| Crystal | Symmetry | Case | Functional | Remark | Result | lab value |
|---|---|---|---|---|---|---|
| L12 ZrAl3 | - | fixed ZrPt3 cell | HSE06 | - | theoretical band gap 0.00 eV | unstrained ZrAl3 (tetragonal, I4/mmm): band gap 0 eV (a metal, no gap) |
| SrGaTlS4 | P4/nbm, no. 125 | - | r2SCAN | - | electron effective mass 0.34 electron masses | - |
| ordered KGaSTe0.5Se0.5 | Pm, no. 6 | - | PBEsol | - | elastic Debye temperature 131.2 K | - |
| YGa4ScN6 | P3m1, no. 156 | fixed YGa4AlN6 cell | r2SCAN | - | mean distance to the nearest neighbour 1.957 Å; mean distance from the Sc site to its 4 nearest neighbours 2.042 Å | - |
| ZrMo2O8 | C2/m, no. 12 | strained +3.38% in shear between [100] and [010] | r²SCAN+D3(BJ) | - | theoretical band gap 3.37 eV | - |
| MgLa2ZrO6 | C2/m, no. 12 | - | r2SCAN | - | lowest optical phonon at the zone centre (negative if imaginary) 81.33 cm⁻¹; mean electronic relative permittivity 4.433; long-wavelength refractive index (mean over directions) 2.106 | - |
| CaAu2P4 | I4/mmm | - | PBEsol | - | volume 20.5 Å³ per atom | - |
| LiBS2 | I-42d | - | PET-OMat-S+D3(BJ) (machine-learned potential) | - | formation energy -0.94 eV per atom | - |
| Ca3AlO4F | I4/mcm | - | PBEsol | - | static dielectric constant 33.5 | - |
| K2AuBr2Cl2 | Cmmm, no. 65 | under biaxial strain of -1% in the (001) plane | r²SCAN+D4+SOC | - | theoretical band gap 0.00 eV | - |
| HfV2Rh9 | P-3m1, no. 164 | - | SevenNet-0 (machine-learned potential) | - | transverse speed of sound in a polycrystal 2.452 km/s; elastic Debye temperature 338.4 K | - |
| Cs2Ag2HfS4 | C222, no. 21 | - | HSE06 | - | highest zone-centre vibration of the computed cell 372.2 cm⁻¹ | - |
| Ta2NbRh9 | P-3m1, no. 164 | - | HSE06 | - | theoretical band gap 0.00 eV | - |
| RhIn2 | P4/mmm | - | HSE06 | - | theoretical band gap 0.00 eV | - |
| ordered Sc0.25In0.25Al0.5N | P-4m2, no. 115 | under biaxial strain of +2.4% in the (100) plane | r2SCAN | - | lowest optical phonon at the zone centre (negative if imaginary) 117.9 cm⁻¹; mean lattice thermal conductivity at 300 K 57.91 W/(m K); lattice thermal conductivity across the c axis at 300 K 74.31 W/(m K); lattice thermal conductivity along the c axis at 300 K 25.11 W/(m K); mean lattice thermal conductivity at 300 K with a single isotope of each element 58.10 W/(m K) | - |
| Y2Ni2Te | P-6m2, no. 187 | - | PBEsol | - | bulk modulus 86 GPa | - |
| BaSrCa2Li | P4/mmm, no. 123 | - | r2SCAN | - | formation energy 0.12 eV per atom | - |
| Rb3SbTe3 | R3m, no. 160 | - | r2SCAN | - | formation energy -0.92 eV per atom | - |
| PtSeSO8 | Cm, no. 8 | - | PET-OMat-S+D3(BJ) (machine-learned potential) | - | lowest optical phonon at the zone centre (negative if imaginary) 84.92 cm⁻¹ | - |
| ZnN6 | C2, no. 5 | +2% axial strain in the [100] direction | r2SCAN | doubtful: two programs disagree under PBEsol | lattice constant c 7.096 Å; shortest distance from N to its first shell of neighbours 1.133 Å | - |
| AuCu | Pm-3m, no. 221 | - | SCAN+rVV10 | - | formation energy -0.10 eV per atom | AuCu (P4/mmm): formation enthalpy -18 kJ/mol |
| Ba4Ta2O9 | P6_3/m, no. 176 | - | PBEsol | - | lowest optical phonon at the zone centre (negative if imaginary) 37.50 cm⁻¹; mean electronic relative permittivity 3.944; long-wavelength refractive index (mean over directions) 1.986; birefringence (extraordinary less ordinary index) -0.124 | - |
| SrRuRhAs2 | I-4m2, no. 119 | - | PBEsol | - | phonon-limited resistivity at 300 K 44.8 μΩ cm | - |
| ordered Ba0.5Ca0.5AgZn | P-3m1, no. 164 | - | optB88-vdW | without LO-TO splitting | highest zone-center phonon 187 cm⁻¹ | - |